Crystal; Space group; System; measured; Functional; Remark; Highest optical phonon frequency at Γ [cm⁻¹]
Al1 In1 N1 Sb1; R3m; -; -; GGA-PBEsol; without LO-TO splitting; 664
fluorite-type CoSi2; Fm-3m; -; -; GGA-PBE; without LO-TO splitting; 332
Mo3 Ta2; R-3m; -; -; r²SCAN; without LO-TO splitting; 244
tetragonal rutile SnO2; -; uniaxially strained by -1% along [001]; unstrained SnO2 (rutile, P42/mnm): highest zone-centre phonon = 779.2 cm⁻¹ (powder, Raman); GGA-PBEsol; without LO-TO splitting; 736
half-Heusler MgNiSb; -; -; -; GGA-PBEsol; without LO-TO splitting; 258
Hg1 Pb2 Te3; P-3m1; -; -; GGA-PBEsol; without LO-TO splitting; 110
wurtzite CdS; -; -; CdS (F-43m): highest zone-centre phonon = 246 cm⁻¹ (film, 4.1 nm, 100 K, in situ resonant Raman); Stillinger-Weber (force field); without LO-TO splitting; 383
beta′-CuZn; -; +2% biaxial strain in (111), no Poisson relaxation; -; SevenNet-0 (machine-learned potential); without LO-TO splitting; 174